DFT results

| crystal | symmetry | system | theory | remark | result | measured |
|---|---|---|---|---|---|---|
| Ga$_{5}$Al$_{2}$P$_{4}$As$_{3}$ | R3m | point defect $\mathrm{Ge_{Al}}$ (next to 1 As and 3 P), sublattice concentration 1/6 | HSE06 hybrid DFT | doubtful: the k-mesh, or the interpolation on it, may be too coarse | calculated widest gap near the Fermi level 0.993 eV; net spin moment of the cell 1 μB; largest spin moment on one atom 0.132 μB | - |
| HfSnSSe$_{3}$ | - | neutral point defect $\mathrm{V_{Se}}$ (site 2 of 3) in a sheet, 24 atoms/cell | HISS | - | calculated widest gap near the Fermi level 1.681 eV; calculated gap between filled and empty levels 1.681 eV | - |
| ordered Rb$_{0.5}$K$_{0.5}$MgH$_{3}$ | P4/mmm | - | rSCAN | - | calculated widest gap near the Fermi level 2.910 eV; calculated gap between filled and empty levels 2.910 eV | - |
| epsilon-In$_{2}$S$_{3}$ | - | point defect $\mathrm{Ge_{S}}$, sublattice concentration 1/18 | HISS | - | calculated widest gap near the Fermi level 0.748 eV | undoped In2S3 (β, I41/amd): band gap = 2.1 eV (indirect) |
| TlScK₂Cl₆ | R3 | Rb dopant on a K site (site 1 of 2), substituted fraction x = 1/8 | HSE06 hybrid DFT | - | calculated widest gap near the Fermi level 4.737 eV; calculated gap between filled and empty levels 4.737 eV | - |
| ordered In$_{0.2}$Ga$_{0.8}$P$_{0.8}$Sb$_{0.2}$ | Imm2 | neutral point defect $\mathrm{V_{Ga}}$ (next to 3 P and 1 Sb), 30 atoms/cell | r2SCAN+D4 | - | calculated widest gap near the Fermi level 0.340 eV; calculated gap between filled and empty levels 0.000 eV | - |
| GeS$_{2}$ | P4$_{2}$/nmc | point defect $\mathrm{Sn_{Ge}}$, sublattice concentration 1/8 | GW (G0W0@PBEsol) | - | calculated widest gap near the Fermi level 2.379 eV; calculated gap between filled and empty levels 2.379 eV | undoped GeS2 (amorphous, glass): optical gap = 3.2 eV (approximate) |
| antifluorite Mg$_{2}$C | - | point defect $\mathrm{Pd_{Mg}}$, 3.85% Pd substitution | HSE06 hybrid DFT | doubtful: this method may have relaxed the cell to another structure than the given one | calculated widest gap near the Fermi level 0.725 eV; calculated gap between filled and empty levels 0.548 eV | - |
| CsAuF$_{4}$ | C2/m | point defect $\mathrm{Pt_{Au}}$ (site 2 of 2), sublattice concentration 1/4 | DD-r2SCANH | doubtful | calculated widest gap near the Fermi level 5.190 eV | - |
| NaScAs2O7 | C2 | - | RS-DDH | - | calculated widest gap near the Fermi level 7.354 eV; calculated gap between filled and empty levels 7.354 eV | - |
| ordered MoS$_{1.5}$Se$_{0.5}$ | R3m | neutral point defect $\mathrm{S_{Se}}$ (site 1 of 2), 36 atoms/cell | r2SCAN-L | - | calculated widest gap near the Fermi level 0.313 eV; calculated gap between filled and empty levels 0.313 eV | MoS1.5Se0.5 (alloy, P63/mmc): optical gap = 1.79 eV (1 layer, photoluminescence) |
| Cs4CdZnPb2 | C2/m | - | HSE06 hybrid DFT | - | calculated widest gap near the Fermi level 0.568 eV; calculated gap between filled and empty levels 0.568 eV | - |
| V$_{2}$CdCl$_{6}$ | C2/m | - | HSE06 hybrid DFT | not the ground state | calculated widest gap near the Fermi level 3.328 eV; calculated gap between filled and empty levels 3.328 eV; largest spin moment on one atom 2.643 μB | - |
| GaSF | Pnnm | point defect $\mathrm{As_{S}}$, sublattice concentration 1/8 | r2SCAN+D3(BJ) | doubtful: the cell isn't fully relaxed | calculated widest gap near the Fermi level 1.333 eV; calculated gap between filled and empty levels 1.333 eV | - |
| RbKAgP | P2$_{1}$/m | neutral point defect $\mathrm{Rb_{Ag}}$, 32 atoms/cell | DSH | - | calculated widest gap near the Fermi level 1.806 eV; calculated gap between filled and empty levels 1.806 eV | - |
| CdAs$_{2}$ | I4$_{1}$22 | - | HSE06 hybrid DFT | - | calculated widest gap near the Fermi level 0.943 eV; calculated gap between filled and empty levels 0.943 eV | band gap = 1.0 eV (approximate value, crystalline) |